First-principles data

We ran HSEsol on RbAg2SbS4 (P3221) and found that its average volume per atom is 26 Å^3/atom. When it is measured, the volume is 26.49 Å³/atom (diffraction).

When LaB6 (Pm-3m) is calculated with optB88-vdW, the average volume per atom is 10 Å^3/atom. As measured, it has a volume of 10.26 Å³/atom (diffraction).

We ran rVV10 on rock salt YbS and found that its average volume per atom is 22 Å^3/atom. In the lab, YbS (Fm-3m) shows a volume of 22.87 Å³/atom (diffraction).

We ran SCAN on ThOSe (P4/nmm) and found that its average volume per atom is 19 Å^3/atom. As measured, it has a volume of 18.88 Å³/atom (100 K, diffraction).

We ran r2SCAN+D3 on SnGeS3 (P21/c) and found that its average volume per atom is 25 Å^3/atom. In the lab, it shows a volume of 24.47 Å³/atom (diffraction).

We ran RPBE on rock salt AgCl and found that its average volume per atom is 24 Å^3/atom. Experimentally, it has a volume of 21.33 Å³/atom (diffraction).

We ran BLYP on CsCl-type CsAu and found that its average volume per atom is 47 Å^3/atom. Measurements on it find a volume of 38.71 Å³/atom (diffraction).

When PbHfO3 (Pbam) is calculated with DFT (PBEsol), the average volume per atom is 14 Å^3/atom. Experiment gives PbHfO3 (Pbam) a volume of 13.97 Å³/atom (diffraction).

When Ruddlesden–Popper Sr3Ti2O7 (I4/mmm) is calculated with DFT (PBEsol), the average volume per atom is 13 Å^3/atom. When it is measured, the volume is 12.92 Å³/atom (diffraction).

We ran revPBE on Y5Sn3 (P63/mcm) and found that its average volume per atom is 29 Å^3/atom. As measured, Y5Sn3 (P63/mcm) has a volume of 28.03 Å³/atom (diffraction).

When L12 FePd3 (Pm-3m) is calculated with vdW-DF2, the average volume per atom is 16 Å^3/atom.

When monoclinic Nd2Ti2O7 (P21) is calculated with revPBE, the average volume per atom is 13 Å^3/atom. In the lab, it shows a volume of 12.26 Å³/atom (293 K, diffraction).

We ran optB88-vdW on γ'-MoC and found that its average volume per atom is 11 Å^3/atom.

When C14 ScFe2 (P63/mmc) is calculated with vdW-DF3-opt2, the average volume per atom is 14 Å^3/atom. Experimentally, ScFe2 (Fd-3m) has a volume of 14.53 Å³/atom (diffraction).

We ran PET-OMATPES (a learned potential that was trained on r2SCAN), at its own relaxed structure and not DFT's on CsCl-type FeAl and found that its average volume per atom is 12 Å^3/atom. When it is measured, the volume is 12.32 Å³/atom (diffraction).

We ran AFQMC on cubic BP (at the r2SCAN geometry) (remark: in a supercell of 8 atoms, carried to the infinite crystal by the RPA) and found that its average volume per atom is 12 Å^3/atom. Experiment gives it a volume of 11.68 Å³/atom (diffraction).

When Pb4FeSb6S14 (P21/c) is calculated with r2SCAN0, the average volume per atom is 25 Å^3/atom. When it is measured, the volume is 23.81 Å³/atom (diffraction).

We ran BLYP on Cd2SnO4 (Pbam) and found that its average volume per atom is 14 Å^3/atom. Experimentally, it has a volume of 12.51 Å³/atom (diffraction).

When NbRh3 (Pm-3m) is calculated with B3LYP, the average volume per atom is 15 Å^3/atom. When it is measured, the volume is 14.43 Å³/atom (diffraction).

We ran LAK on NaH3Se2O6 (P21/c) and found that its average volume per atom is 12 Å^3/atom.

We ran r2SCAN+D3 on marcasite-type RuAs2 (Pnnm) and found that its average volume per atom is 17 Å^3/atom. Experimentally, it has a volume of 16.61 Å³/atom (diffraction).

When Li2CdGeS4 (Pmn21) is calculated with DFT (PBE), the average volume per atom is 22 Å^3/atom. In the lab, it shows a volume of 21.10 Å³/atom (296 K, diffraction).

We ran DFT (PBE) on InBr3 (C2/m) and found that its average volume per atom is 38 Å^3/atom. In experiments on it, the volume is 30.33 Å³/atom (diffraction).

We ran HSE06+D3 on Ni2TiSn (Fm-3m) and found that its average volume per atom is 13 Å^3/atom. As measured, Ni2TiSn (Fm-3m) has a volume of 14.11 Å³/atom (diffraction).

We ran rVV10 on Be2SiO4 (R-3) and found that its average volume per atom is 9 Å^3/atom. In experiments on Be2SiO4 (R-3), the volume is 8.82 Å³/atom (diffraction).

When AlB2-type ZrB2 is calculated with RPBE, the average volume per atom is 10 Å^3/atom. Experiment gives it a volume of 10.18 Å³/atom (diffraction).

When Bi2Ge3O9 (P63/m) is calculated with revTPSS, the average volume per atom is 15 Å^3/atom. In the lab, it shows a volume of 14.86 Å³/atom (diffraction).

We ran vdW-DF3-opt2 on diamond cubic Si (Fd-3m) and found that its average volume per atom is 20 Å^3/atom. In experiments on it, the volume is 20.02 Å³/atom (298 K, diffraction).

When defect chalcopyrite CdGa2S4 is calculated with r2SCAN+rVV10, the average volume per atom is 22 Å^3/atom. When it is measured, the volume is 22.37 Å³/atom (diffraction).

When ZrSeS (P3m1) is calculated with rVV10, the average volume per atom is 25 Å^3/atom.

We ran optB88-vdW on terbium iron garnet (Tb3Fe5O12) and found that its average volume per atom is 12 Å^3/atom. As measured, Tb3Fe5O12 (Ia-3d) has a volume of 12.02 Å³/atom (diffraction).

When Heusler Pd2MnSn is calculated with r2SCAN+D3, the average volume per atom is 16 Å^3/atom. In experiments on it, the volume is 16.25 Å³/atom (diffraction).